Calculated properties

NpOBr (P4/nmm, no. 129) by r2SCAN -> max. atomic moment 3.35 μB, magnetic polarization J 0.00 T, min(E_non-FM) − EFM -1 meV per magnetic atom
CsCu₄S₃ (P4/mmm, no. 123) by PBE -> calculated band gap 0.0 eV
hardystonite (Ca₂ZnSi₂O₇) by r2SCAN -> average volume per atom 13 Å³ per atom [measured: volume = 12.80 Å³/atom (diffraction)]
Lu₂MgOs (100) (Fm-3m, no. 225), same facet, different termination by r²SCAN+rVV10 -> specific surface energy 1.6 J/m²
HgZn₂F₆ (Pnma, no. 62) by r²SCAN+rVV10 -> net magnetic moment μ 0.0 μ_B/atom
ThAgAu₂ (P6₃/mmc, no. 194) by r2SCAN -> average volume per atom 22 Å³ per atom
TlSn₂Cl₅ (I4/mcm, no. 140), In_{Sn} by r²SCAN+rVV10 -> emission linewidth at RT 0.61 eV, Huang-Rhys factor of the defect 69.3
rhombohedral K₂LiAlF₆ by r2SCAN -> E_f -3.5 eV/atom
Ti₆Sn₅ (P6₃/mmc, no. 194) by PBEsol -> average volume per atom 19 Å³ per atom [measured: volume = 19.16 Å³/atom (diffraction)]
LaLuSe₃ (Cmcm, no. 63) by r²SCAN+rVV10 -> mass density 6.94 g/cc, E_hull (compound itself excluded from the hull) -10 meV atom⁻¹, crystal binding energy relative to isolated atoms 5.63 eV/atom
Rh₂O₃(II), (102) slab by r2SCAN -> specific surface energy 1.9 J/m²
CsLiMoO₄ (I-4, no. 82) by r2SCAN -> EST (electron) 0.99 eV, electron polaron level below the CBM 2.21 eV, energy level below the CBM of an electron self-trapped on Mo 2.21 eV
Cs₆LaSc(AsO₄)₄ (P2/m, no. 10) by HSE06 -> calculated band gap 5.8 eV
Ta-segregated Σ5(100) twist GB in Ni by PBE -> interfacial energy of the grain boundary 0.776 J/m², grain-boundary segregation energy E_seg -0.588 eV per solute, embrittling potency ΔE_emb -0.304 eV per solute, ΔE_seg of the most weakly bound solute -0.588 eV
Ni₃RhSb₈ (P2/m, no. 10) by r2SCAN -> net magnetic moment μ 0.0 μ_B/atom
YOF (P2₁/c, no. 14) by r²SCAN+D4 -> average volume per atom 14 Å³ per atom [measured: YOF (R-3m): volume = 13.10 Å³/atom (diffraction)]
NiCuZn (C2/m) by r2SCAN -> average volume per atom 12 Å³ per atom
Mg in the Al matrix at −0.5 GPa and a temperature of 250 °C by PBEsol barriers and modes in the five-frequency model (remark: positive pressure is hydrostatic tension) -> log10 of the solute diffusion coefficient in cm²/s -14.73
rocksalt LaS (Fm-3m, no. 225) by PBE -> net magnetic moment μ 0.0 μ_B/atom
Hg₂PCl₂ (C2/m, no. 12) by r2SCAN -> net magnetic moment μ 0.0 μ_B/atom
PbO₂ (P-3m1, no. 164) by r2SCAN -> electronic contribution to the dielectric constant from r2SCAN 5.93 [measured: PbO2 (rutile type, P42/mnm): electronic permittivity = 6.76 (from n squared)]
SiC: 4H-SiC with 2 O and 1 H added, structure f9aa19 by our DFT code (PBEsol) -> ΔE vs. initial structure -3.91 eV
PbMoO4 (P213) by r2SCAN -> average volume per atom 17 Å³ per atom [measured: PbMoO4 (I41/a): volume = 14.88 Å³/atom (diffraction)]
TlAgI₂ (I4/mcm, no. 140) by r²SCAN+rVV10 -> E_f -0.5 eV/atom
Si: the Si(001) surface with 3 Ge and 1 Si added, structure d23d24 by our DFT code (PBEsol) -> ΔE vs. initial structure -1.72 eV
Ce₃Ta₂N₆ (I4/mmm, no. 139) by r2SCAN -> mass density 8.94 g/cc, E_hull (compound itself excluded from the hull) -43 meV atom⁻¹, crystal binding energy relative to isolated atoms 6.77 eV/atom
Ag on Ag(100), at 412 K and 100 ML/s by PBE -> terrace migration barrier 0.434 eV, barrier for diffusion down a step 0.500 eV
GaAs (dopant: Si, doping level: 1×10¹³/cm³, strain: +0.3%) by VASP (r²SCAN) -> EB 25.6 meV, RMS radius 3.83 nm, dopant freeze-out temperature 33.3 K
LN-type ZnSnO₃ by r2SCAN -> net magnetic moment μ 0.0 μ_B/atom
H|Si2|H at +3% strain with 14.5×10¹² holes per cm² by VASP (PBE, rigid bands) -> Stark shift ΔEg -6 meV, applied gate bias -1.65 V, capacitive equivalent thickness 1.71 nm
RbLiZnO2 (I-4m2) by r2SCAN -> E_f -1.7 eV/atom
SrCu (R-3m, no. 166) by r2SCAN -> net magnetic moment μ 0.0 μ_B/atom